Computed values

compound; symmetry; case; lab value; method; calculated direct band gap [eV]
Ruddlesden-Popper Sr2ZrO4; -; +2.4% biaxial strain in the (001) plane; -; PBEsol; 3.106
Ba2H3NO6; P-62m, #189; -1% uniaxial strain along [0001]; -; r2SCAN; 3.043
TiSi2GeO8; P-1, #2; at 12 GPa; -; r²SCANh; 3.189
BaSrO2; P4/mmm; at 3 GPa; -; GW (G0W0@PBE); 3.464
Al2TaSbO8; P2, #3; -; -; r2SCAN; 3.964
rock-salt SnTe; Fm-3m; -; band gap 0.2 eV; HSE06; 0.241
InAl2P3; P3m1; on the lattice of InAl2As3; -; GW (G0W0@LDA); 1.936
TiGe2O6; C222, #21; -; -; PBE0; 6.530
zirconia; P42/nmc, #137; -; ZrO2 (tetragonal, P42/nmc): smallest direct gap 5.87 eV (film, nanostructure, 5 nm layers in Al2O3 nanolaminate, Al2O3 absorption subtracted, optical transmission and reflection); B3PW91; 5.965
Sr2BiAsO6; I4/m, #87; -; -; r2SCAN; 2.768
HfZrO4; Cmmm; at 4 GPa; -; GW (G0W0@LDA); 5.516
Pb5S3Se2; R-3m; -; -; HSE06; 0.709
WPbSi2O8; Pm, #6; -; -; PBE; 0.676
Cd6Se5Te; Cm, #8; +2.25% biaxial strain in the (010) plane, other dimensions held; -; GLLB-SC; 0.806
ordered Sc0.5Al0.5N; R-3m, #166; -; -; HSE06; 3.890
K4P3I3; Cm, #8; on the lattice of K4P3Br3; -; HSE06@PBE; 2.378
ordered PbS0.5Se0.5; -; two-dimensional crystal; -; HSE06@PBE; 1.865
yttrium orthoaluminate; Imma, #74; -2.25% uniaxial strain along [100]; -; PBE; 4.407
Al3GaSb2As2; Fmm2, #42; -; -; r²SCAN+rVV10; 0.830
Ga3Al3As5Sb; P3m1, #156; -; -; HSE06+D3(BJ); 0.498
cubic lithium bismuthide; Fm-3m, #225; +1.2% biaxial strain in the (001) plane; -; PBE+D3(BJ); 1.329
gallium(II) sulfide; P-6m2, #187; -1.5% biaxial strain in the (0001) plane; unstrained GaS (P63/mmc): smallest direct gap 3.05 eV; GW (G0W0@PBE); 3.112
ScHf2NbO8; Cmm2; -; -; LDA; 2.707
C2Si; P3m1, #156; -2.4% biaxial strain in the (0001) plane; -; HSE06@PBE; 4.031
HfZrSn2O8; Cmm2, #35; -; -; PBEsol; 2.315
lanthanum oxide; P6/mmm, #191; started as P321; La2O3 (C-form, Ia-3): optical gap 5.6 eV (film, onset of strong absorption, UV absorption edge); GW (G0W0@PBE); 2.985
CsSrBr3; Pnma; -2.25% uniaxial strain along [010]; -; HSE06; 5.939
cubic perovskite strontium zirconate; -; -; -; HSEsol; 5.226
BiGaO3; R3c; -2.25% biaxial strain in the (0001) plane; -; HSE06@PBE; 4.604
Ga3AlAs4; P3m1; -; Ga0.75Al0.25As (alloy, F-43m): band gap 1.81 eV (film, 300 K, direct, reflectivity); HSE06@PBE; 1.370
Cs6OBr4; R-3c, #167; -1.6% biaxial strain in the (0001) plane; -; PBEsol; 1.928
In2PAs; P-4m2; -; -; GW (G0W0@PBE); 0.777